Calculated properties

DFT (r2SCAN) gives orthorhombic Au2O3 (Fdd2) a volume per atom of 13.3 Å³/atom. Experiment gives it a volume of 12.95 Å³/atom (diffraction). DFT (PBEsol) predicts that rhombohedral Al6Ag (R-3) has a unit cell dimension a of 7.522 angstrom and a c-axis lattice parameter of 7.013 angstrom. MACE-MPA-0 (machine-learned potential) predicts that orthorhombic Al5CuO8 (Pmna) has a heat of formation of -2.74 eV per atom. LDA (VWN) predicts that the (110) face of cubic Mo (Im-3m) (d_slab = 13.4 Å) (remark: doubtful: it includes the strain energy of another functional's geometry) has a γ_surf of 3.29 J m-2. As measured, Mo (Im-3m) has a mean surface energy of 1.96 J/m² (solid-vapor, at the melting point). SCAN gives AlInB2N4 (Cm) an average electron effective mass of 0.31 m_0. DFT (PBEsol) predicts that the (11-20) face of hexagonal Ni2SbTe2 (P6_3/mmc) (d_slab = 5.8 Å) has an E_vac − E_F of 4.82 eV. DFT (LDA) predicts that rhombohedral AlLaO3 (R-3c) has a volume per atom of 10.5 Å³/atom. In the lab, AlLaO3 (R-3c) shows a volume of 10.85 Å³/atom (diffraction). r2SCAN+rVV10 predicts that a Bi substitutional on Ti (Bi_{Ti}) in a sheet of TiSe2 (dopant: Bi, 14.3%) has an electronic density of states near the Fermi level (within about 0.4 eV) of 0.175 states/eV per atom.